Within GGA-PBEsol, a Pb dopant on a Sn site (PbSn) in Mn3Sn (space group P63/mmc) (dopant: Pb, 16.7%) is found to have a cell parameter a of 5.388 Å, a unit-cell parameter c of 4.253 Å, an avg. dopant–NN distance (12 neighbors) of 2.736 Å and a relative change in mean atomic volume of 0.869 %. ZnSiP2 (space group R3m) was studied in GGA-PBEsol, where its DOS within ~0.2 eV of E_F equals 0.144 states/eV per atom. Within GGA-PBEsol, IrPd(11-20) surface (space group R-3m) (6.8 Å thin film) is found to have a surface formation energy of 2.6 J/m^2. IrAl3(11-20) surface (space group R-3m) (5.8 Å thin film) was studied in SevenNet-l3i5 (machine-learned potential), where its surface formation energy equals 1.2 J/m^2. Within r²SCAN, neutral antisite Al on the Sb sublattice (AlSb) (next to 1 Al and 3 In) in ordered In0.5Al0.5Sb (space group P3m1) (36-atom host supercell) is found to have a mean outward NN displacement Δr around the defect of -0.117 Å and a max. displacement of host atoms of 0.199 Å. Within GGA-PBE, W2Mo(010) surface (space group Fmmm) (4.5 Å thin film) is found to have a DOS within ~0.2 eV of E_F of 1.045 states/eV per atom. Within HSE, a neutral vacancy on the S sublattice (VS) (site 1 of 5) in a sheet of ordered Sc2Se0.5S2.5 (30-atom host supercell) is found to have a calculated widest DOS gap near the Fermi level E_F of 1.615 eV and a calculated E_gap (HOMO-LUMO) of 0.342 eV. Within GGA-PBE, Ta substituting for Nb in TiNbC (space group P3m1) (1 in 9) (remark: doubtful) is found to have a DOS within ~0.4 eV of E_F of 0.795 states/eV per atom. Ge substituting for Al (site 5 of 6) in Al6As4PSb (space group Cm) (1 in 12) was studied in GGA-PBE, where its cell parameter a equals 21.18 Å, its length of lattice vector b equals 4.099 Å, its unit-cell parameter c equals 7.116 Å, its avg. dopant–NN distance (4 neighbors) equals 2.584 Å and its relative change in mean atomic volume equals 0.637 %. In the lab, InSe (P-6m2) shows a = 4.005, c = 16.64 Å (X-ray diffraction). In the lab, InSe (phase not stated) shows a density of 5.55 g/cm³. ε-indium monoselenide (space group P-6m2) was studied in PBE+D3(BJ), where its cell parameter a equals 4.037 Å, its unit-cell parameter c equals 16.55 Å, its ρ equals 5.511 g cm⁻³, its nearest-neighbor distance averaged over all atoms equals 2.661 Å and its mean spacing of neighbouring layers equals 8.275 Å. Within DFT-LDA, a neutral vacancy on the O sublattice (VO) in monoclinic sodium hydroxide (24-atom supercell, elemental reference states) (remark: doubtful: it includes the strain energy of another functional's geometry) is found to have an E_form of 4.2 eV. Co6PdPtSi8 (space group R3) was studied in MACE-MPA-0 (machine-learned potential), where its single-crystal elastic constant C44 equals 79.35 GPa, its highest Γ-point phonon frequency of the simulation cell equals 409.1 cm^-1 and its energy relative to the composition-weighted average of Co3PtSi4 and Co3PdSi4 in their R3 forms equals -0.524 meV atom⁻¹. Within GGA-PBEsol, a film with its surfaces parallel to the (001) planes of Cu3Al2 (t_film ≈ 10 Å, surface ∥ parent {103}_tet, Co replacing the outermost Al) is found to have a nearest-neighbor distance averaged over all atoms of 2.426 Å and a separation between a replacement atom and the closest atom in the rest of the thin film of 2.422 Å. A film with its surfaces parallel to the (0001) planes of TaMo4 (parent-cubic {111} orientation, thickness of about 14 Å, with replacement of the outermost molybdenum by niobium) was studied in DFT-LDA, where its DOS within ~0.2 eV of E_F equals 0.653 states/eV per atom. Au2As2P (space group C2/m) was studied in r²SCAN, where its energy relative to the composition-weighted average of Au2P3 and Au2As3 in their C2/m forms equals 60.24 meV atom⁻¹. Hf2ZrCN2(10-10) surface (space group P-3m1) (11.3 Å thin film) was studied in r2SCAN+rVV10, where its DOS within ~0.2 eV of E_F equals 0.239 states/eV per atom. Within PBE+D3(BJ), Ta2PdSe6 (space group C2/m) is found to have a DOS within ~0.2 eV of E_F of 0.163 states/eV per atom. Within MS2, a neutral native Si interstitial (Si_i) in La2Ti2SiO9 (space group C2/m) (28-atom supercell, elemental reference states) (remark: doubtful: it includes the strain energy of another functional's geometry) is found to have an E_form of 3.6 eV. ScGaO3(11-20) surface (space group R-3) (5.2 Å thin film) was studied in GGA-PBE, where its EA equals 3.7 eV. In experiments on the (110) surface of ZnSe (F-43m), the ionisation energy is 6.82 eV ((110) face, photothreshold). The (110) surface of zinc-blende ZnSe (space group F-43m) (8.0 Å film) was studied in GGA-PBEsol, where its ionization potential equals 5.7 eV. Within r2SCAN+rVV10, a sheet of Hf4PtS8Se2 is found to have a calculated bandgap of 1.2 eV. In the lab, ZnO (P63mc) shows an ionisation energy of 7.3 eV (n-type, photoelectric emission). rock-salt zinc oxide(001) surface (19.2 Å thin film) was studied in PW91, where its ionization potential equals 5.2 eV. AgAl(11-20) surface (space group R-3m) (13.3 Å thin film) was studied in r2SCAN+SOC, where its electron work function equals 4.4 eV. The (110) surface of rock-salt TiN (space group Fm-3m) (10.4 Å film) was studied in revPBE, where its surface formation energy equals 2.6 J/m^2. ZrPtSe4 (space group P2/m) was studied in r²SCAN (remark: doubtful: it includes the strain energy of another functional's geometry), where its formation energy from the elements equals -0.9 eV per atom. ordered Ta0.2Nb0.8Ru(100) surface (space group C2/m) (6.6 Å thin film) was studied in SevenNet-0 (machine-learned potential), where its surface formation energy equals 1.7 J/m^2. The (001) surface of LiGe (space group I41/amd) (22.9 Å film) was studied in GGA-PBEsol, where its surface formation energy equals 0.5 J/m^2. PbSnSe2(100) surface (space group P4/nmm) (6.5 Å thin film) was studied in GGA-PBE, where its EA equals 4.0 eV. In3SbAs2 (space group Cmc21) was studied in MACE-MPA-0+D3(BJ) (machine-learned potential), where its K_0 equals 51 GPa. Within GGA-PBEsol, CuNi3(111) surface (space group Pm-3m) (6.0 Å thin film) is found to have a spin polarization ratio near the Fermi energy of -65.43 % and a max. atomic spin moment m_s of 0.658 Bohr magnetons. Within DFT-LDA, a Bi dopant on a Se site (BiSe) (next to 3 Pt) in Sn2PtS4Se2 (space group P3m1) (1/8 substitution) (remark: doubtful) is found to have a total spin magnetic moment of the cell of 0.000 Bohr magnetons and a max. atomic spin moment m_s of 0.000 Bohr magnetons. Measurements on SnSSe (alloy, P-3m1) find a band gap of 1.59 eV (nanostructure, diffuse reflectance). SnSSe (space group C2/m) was studied in HSE06@PBE, where its calculated bandgap equals 1.4 eV.